{"compound": "Lu2NbO8V", "space_group": "C2", "system": "pressure: 3 GPa", "method": "GGA-PBEsol", "longest Lu bond length in the first coordination shell [Å]": 2.390, "relative volume variation [%]": -1.959}
{"compound": "Ge2Mo5Ti", "space_group": "P-4m2", "method": "SevenNet-0 (machine-learned potential)", "elastic stiffness coefficient c44 [GPa]": 56.27, "Hill-averaged Poisson ratio": 0.348, "longitudinal acoustic velocity (polycrystalline average) [km/s]": 5.972, "transverse acoustic velocity v_T in polycrystalline form [km/s]": 2.883, "θ_D from elastic constants [K]": 388.7}
{"compound": "Al2AsCuSe2", "space_group": "I-4m2", "method": "PET-MAD-S 1.6 (machine-learned potential)", "G_Hill [GPa]": 32.18, "Young's modulus E in the Hill approximation [GPa]": 83.18, "elastic stiffness coefficient c11 [GPa]": 120.0, "elastic stiffness coefficient c12 [GPa]": 28.07, "elastic stiffness coefficient c13 [GPa]": 52.55, "elastic stiffness coefficient c33 [GPa]": 94.67}
{"compound": "Ga10La2Pt", "space_group": "I4/mmm", "method": "r²SCAN", "mean atomic volume [A^3/atom]": 19.5}
{"compound": "Mn2AlGa", "space_group": "P4/mmm", "method": "GGA-PBEsol", "net spin moment [Bohr magnetons per atom]": 1.16}
{"compound": "C2CaCoCr", "space_group": "I-4m2", "system": "↑↑↓ spin order", "method": "r²SCAN", "remark": "doubtful", "mean atomic volume [A^3/atom]": 12.3}
{"compound": "Fe6Ge4Zr", "space_group": "R-3m", "system": "spin-parallel state", "method": "PBEsol+SOC", "net spin moment [Bohr magnetons per atom]": 0.93}
{"compound": "GeMnRhTi", "space_group": "F-43m", "method": "PET-OMat-S+D3(BJ) (machine-learned potential)", "remark": "without LO-TO splitting", "highest optical phonon frequency at Γ [cm-1]": 268}
{"compound": "Au4HfZn", "space_group": "F-43m", "method": "OFR2", "enthalpy of formation [eV per atom]": 0.00}
{"compound": "tetradymite-type Sb2SeTe2", "system": "+3.6% shear, axes [1-100] and [0001]", "method": "HSE06+D3", "calculated E_g^dir [eV]": 0.262, "strain energy E_s [meV per atom]": 1.742, "τ [GPa]": 0.459, "measured": "unstrained Sb2SeTe2 (R-3m): band gap = 0.34 eV (296 K, optical transmission)"}
{"compound": "S2Se2SnZr", "space_group": "P-4", "system": "+2.4% isotropic strain within the (110) plane", "method": "GGA-PBEsol", "hole conductivity effective mass (directional harmonic mean) [m_0]": 1.215, "strain energy E_s [meV per atom]": 2.517, "mean in-plane stress σ_∥ (positive = tensile) [GPa]": 0.693}
{"compound": "AgAl2NaTe4", "space_group": "I-4", "system": "cell parameters taken from AgCuAl2Te4", "method": "HSE", "calculated E_g^dir [eV]": 2.976}
{"compound": "Ag3Pt", "space_group": "Pm-3m", "system": "pressure: 12 GPa", "method": "TPSS", "mean atomic volume [A^3/atom]": 15.4}
{"compound": "Ba6O8Sn", "space_group": "Fm-3m", "system": "+1.5% isotropic strain within the (001) plane", "method": "SCAN0", "calculated E_g^dir [eV]": 3.601}
{"compound": "CaO8V3", "space_group": "P21/m", "method": "r²SCAN", "net spin moment [Bohr magnetons per atom]": 0.08}
{"compound": "O4PbSnSr", "space_group": "Cmcm", "method": "r²SCAN", "mean atomic volume [A^3/atom]": 15.1}
{"compound": "ordered CdS0.5Se0.25Te0.25", "space_group": "P3m1", "system": "uniaxial [0001] strain of -3%, laterally clamped", "method": "LDA", "strain energy E_s [meV per atom]": 6.989, "uniaxial tensile stress (negative in compression) [GPa]": -2.734}
{"compound": "Al3As6BGa2", "space_group": "Cm", "method": "M08-SO", "calculated bandgap energy [eV]": 3.31}
{"compound": "In3N7Sc4", "space_group": "I4/mmm", "system": "(001) in-plane biaxial strain of +1%, no out-of-plane cell relaxation", "method": "r²SCAN", "calculated E_g^dir [eV]": 1.008}
{"compound": "Nb4Ta3Mo2", "space_group": "P-3m1", "method": "HSEsol+SOC", "remark": "doubtful", "electronic density of states near the Fermi level (within about 0.2 eV) [states/eV per atom]": 0.847}
{"compound": "NaFeF3 (sodium iron trifluoride)", "space_group": "Cmcm", "system": "uniaxial [010] strain of +2%, laterally clamped", "method": "GGA-PBEsol", "electronic density of states near the Fermi level (within about 0.2 eV) [states/eV per atom]": 0.637, "spin polarization P close to the Fermi level [%]": -100, "highest spin magnetic moment among all atomic sites [Bohr magnetons]": 3.648, "strain energy E_s [meV per atom]": 0.857, "uniaxial tensile stress (negative in compression) [GPa]": 1.991, "measured": "unstrained NaFeF3 (Pnma): ordered moment = 4.246 μB (for Fe, 2 K, neutron powder diffraction)"}
{"compound": "fluorite hafnium oxide", "method": "HSE06@PBE", "calculated E_g^dir [eV]": 5.600, "measured": "HfO2 (monoclinic, P21/c): smallest direct gap = 5.61 eV (powder, 300 K, diffuse reflectance)"}
{"compound": "tetragonal lanthanum vanadate", "space_group": "I41/amd", "system": "+1.5% isotropic strain within the (001) plane", "method": "HSE", "relative change in the (001) interplanar spacing [%]": -0.720}
{"compound": "RbKSc2As2O", "space_group": "I4mm", "method": "vdW-DF-C09", "remark": "doubtful: it includes the strain energy of another functional's geometry", "enthalpy of formation [eV per atom]": -1.69}
{"compound": "LaVO3 (lanthanum vanadite)", "space_group": "Imma", "method": "WC", "net spin moment [Bohr magnetons per atom]": 0.00}
{"compound": "CrMoN4Ru2", "space_group": "P3m1", "method": "MACE-MPA-0 (machine-learned potential)", "mean atomic volume [A^3/atom]": 9.8}
{"compound": "CaWO4", "space_group": "I41/a", "method": "LDA", "calculated bandgap energy [eV]": 4.00}
{"compound": "CSe2 (carbon diselenide)", "space_group": "Cmce", "method": "LDA", "remark": "doubtful: it relaxed to a cell whose proportions differ from the given one's by over 8%", "effective mass of electrons [m_0]": 0.76}
{"compound": "AuCu6Ni2Sn3", "space_group": "Imm2", "system": "pressure: 20 GPa", "method": "r²SCAN", "electronic density of states near the Fermi level (within about 0.4 eV) [states/eV per atom]": 0.346}
{"compound": "Mn3NiSi4Y2", "space_group": "P-4m2", "method": "HISS", "remark": "doubtful", "spin polarization P close to the Fermi level [%]": -27.04}
{"compound": "Cu3VSe4 (copper vanadium selenide)", "space_group": "P-43m", "system": "Cmm2 starting geometry", "method": "MACE-MPA-0 (machine-learned potential)", "total energy with respect to the Imm2 structure [meV per atom]": -137.0}
{"compound": "BrClCrFIn", "space_group": "Pmm2", "system": "antiferromagnetic order between adjacent (001) planes", "method": "r²SCAN", "D_calc [g/cm³]": 4.456, "average nearest-neighbor distance [Å]": 2.492}